Simulation summary

[GGA-PBE] zinc-blende GaSb (110) in F-43m, 6.6 Å film: ionization potential = 4.61 eV [observed: ionisation energy 4.91 eV ((110) face)]
[GGA-PBE] half-Heusler LiZnP (110), 14.2 Å film: ionization potential = 4.12 eV
[GGA-PBEsol] WMoTe4, two-dimensional (2D) nanosheet: ionization potential = 4.85 eV
[GGA-PBE] Y3Sc2InN6, (010) slab, about 7 Å thick ({110} on the underlying tetragonal axes): ionization potential = 3.29 eV